DFT results

With r2SCAN+rVV10, we obtain for the (11-1) surface of Cu2ZnSnTe2Se2 (space group C2) a surface energy of 0.54 J/m2.
With r2SCAN+rVV10, we obtain for tetragonal SnTe₃ (2 1 0) (space group No. 123) a work function of 4.49 eV.
With a fit to the RPA's screening (on r2SCAN's bands), we obtain for trigonal MgCd₄O₅ (space group No. 156) an inverse range of the screening of 1.25 Å⁻¹.
With r2SCAN, we obtain for ThCu2Ga2 (space group P4/nmm) a shear modulus of 57 GPa and a Young's modulus of 147 GPa.
Calculations on cubic Li₂CdSn (space group No. 225) with r2SCAN+rVV10 yield a volume of 18.3 Å³/atom.
Calculations on rhombohedral Np₂Ru₃Ge (space group No. 166) with r2SCAN yield a bulk modulus of 155 GPa.
Calculations on AlAs (start: r²SCAN) with G0W0 from r2SCAN yield a least direct gap by G0W0 from r2SCAN of 3.19 eV and an excess of the least direct gap over the band gap by G0W0 from r2SCAN of 0.74 eV. When it is measured, the smallest direct gap is 2.9 eV (zinc blende, photoresponse of surface barrier contact).
Calculations on rhombohedral Mg₃RuO₆ (space group No. 146) with r2SCAN yield a net magnetic moment of 0.20 μB/atom.
Calculations on Ba4ZnSi3 (space group Amm2) with r2SCAN yield a net magnetic moment of 0.00 μB/atom.
Calculations on rhombohedral BiScTe₃ (space group No. 160) with HSE06 yield a net magnetic moment of 0.00 μB/atom.
With RPBE, we obtain for tetragonal PdS (1 2 1) an adsorption energy of H by RPBE of -0.34 eV.
Calculations on Mg2VO3 (space group P-3m1) (transition: Néel) with HSE06 fit to orders yield a Curie-Weiss temperature by the fit to orders in HSE06 of -1640 K.
With HSE06+D3, we obtain for Sm2O2Te (space group I4/mmm) a formation energy of -3.19 eV/atom.
Calculations on Ba2MgAsP (space group Cmc21) with r2SCAN yield a net magnetic moment of 0.00 μB/atom.
With r2SCAN, we obtain for orthorhombic BaCaTi₂O₆ (1 0 0) (space group No. 38) a surface energy of 1.10 J/m2.
With the study of doping limits (r2SCAN+rVV10, against HSE06's band edges), we obtain for Er2TeS2 (space group Pnma) a n-type doping limit below the conduction-band bottom of -1.00 eV.